According to PBEsol+DMFT, tetragonal NiPt2Ta (space group I4/mmm) (ε_[001] = +1%, uniaxial) has a largest lasting moment of a d shell in the paramagnet of 0.076 μB, a largest instantaneous moment of a d shell of 1.016 μB and a mass enhancement of the quasiparticles of 1.206.
According to MS-PBEl, hexagonal Co7Zr (space group P-6m2) (at the lattice parameters of TiCo7) has a density of states within about 0.2 eV of the Fermi level of 0.846 states/eV per atom, a spin polarisation near the Fermi level of -56.77 % and a largest spin moment on one atom of 1.666 μB.
According to DFT (r2SCAN), trigonal Zn2CdO3 (space group P3m1) (+2.25% biaxial strain in (10-10), no Poisson relaxation) has a mean distance to the nearest neighbour of 2.040 Å, a shortest distance from Cd to its first shell of neighbours of 2.184 Å and a longest distance from Cd to its first shell of neighbours of 2.248 Å.
At the rMS-RPBEl level, tetragonal Cu2EuSi2 (space group I4/mmm) (at 16 GPa) shows a density of states within about 0.2 eV of the Fermi level of 1.092 states/eV per atom, a spin polarisation near the Fermi level of 75.48 % and a largest spin moment on one atom of 6.390 μB.
According to rev-vdW-DF2, monoclinic H2TeAsF5 (space group P2_1) (remark: doubtful: the cells may differ in a second way, such as a distortion that only some of them made, so their differences needn't come from the stated change) has a calculated band gap of 2.89 eV.
At the PET-OMAD-S (machine-learned potential) level, tetragonal Au2Nb3 (space group I4/mmm) (+1% biaxial strain parallel to (001)) shows a volume of 17.4 Å³/atom. Experimentally, unstrained Au2Nb3 (I4/mmm) has a volume of 17.34 Å³/atom (diffraction).
At the GFN1-xTB (tight binding) level, cubic AgRh7 (space group Fm-3m) shows a shear modulus (Hill average) of 47.41 GPa, a Young's modulus (Hill average) of 130.8 GPa, an elastic constant C11 of 251.4 GPa, an elastic constant C12 of 146.2 GPa, an elastic constant C44 of 44.22 GPa and a Poisson's ratio (Hill average) of 0.380.
According to rVV10, monoclinic C7H4Br2O (space group P2_1) has a calculated smallest direct gap of 2.306 eV.
According to DFT (r2SCAN), orthorhombic Pt3TcO6 (space group Cmmm) has a density of states within about 0.2 eV of the Fermi level of 0.323 states/eV per atom.
According to DFT (PBEsol), tetragonal dizirconium silicide (space group I4/mcm) (ε_[110] = -2.4%, uniaxial) has a calculated band gap of 0.00 eV. Experimentally, unstrained Zr2Si (tetragonal, I4/mcm) has a band gap of 0 eV (metallic, no gap).
At the MACE-MPA-0 (machine-learned potential) level, tetragonal InAu2Gd2 (space group P4/mbm) shows a volume of 24.6 Å³/atom.
According to SCAN, orthorhombic PtSnTe4 (space group Imma) has a calculated band gap of 0.00 eV.